DFT results

InPd2Sm2 in No. 127; r²SCAN; energy of the cheapest swap of two unlike atoms 1.49 eV
Bi3La4Br in No. 139; r2SCAN+rVV10; elongation of the equilibrium shape 1.06; flatness of the equilibrium shape 1; mean surface energy of the equilibrium shape 0.61 J/m²; formation energy of a 5 nm particle -1.180 eV per atom
ordered HgSe0.25S0.75 in No. 31; r²SCAN; energy of formation -0.2 eV/atom
Sn2NaTe3 in No. 62; r2SCAN+rVV10; density 5.74 g/cm³; energy above competing phases 9 meV/atom; cohesive energy 3.08 eV/atom; states at Fermi level 0.35 per eV per atom
PdPbO2 in No. 74; r²SCAN; volume 15 Å³/atom; vs experiment: volume 15.05 Å³/atom (diffraction)
IrNd2 in No. 62; r²SCAN; volume 27 Å³/atom
In3BiTe2 (1 1 0) surface in No. 139; RPBE (remark: relaxed again to a volume 9% larger than its try's); adsorption energy of CO by RPBE -0.02 eV; adsorption energy of COOH by RPBE 0.06 eV; adsorption energy of CO less that of COOH by RPBE -0.08 eV
Y2O2Se (0001) surface in No. 164; r2SCAN+rVV10; semilocal ionisation energy 4.80 eV; semilocal electron affinity 2.26 eV
MoScO4 in No. 2, V_O^0 center; r²SCAN; change of the net moment by a vacancy 2 μB
KSr7Mg16O24 in Cm; PBE0; calculated band gap 1.7 eV
tetragonal spinel TiMn2O4; r2SCANh; calculated least direct gap 2.36 eV; density 4.58 g/cm³; energy above competing phases -1 meV/atom; vs experiment: density 4.49 g/cm³ (α, slowly cooled)
Sb2Se2S in Pnma, (101) surface; r2SCAN+rVV10; surface energy 0.2 J/m2
Ti24SiC9PN6S in No. 8, no spin; r²SCAN; volume 12 Å³/atom
Nb3K2Se6 in No. 155; r²SCAN; density 5.09 g/cm³; cohesive energy 4.50 eV/atom; states at Fermi level 0.424 per eV per atom
Cr2La3N6 in No. 139; r2SCAN+rVV10; energy of formation -1.3 eV/atom
In2Ni3O8 in No. 12; r²SCAN; shear modulus 68 GPa; Young's modulus 182 GPa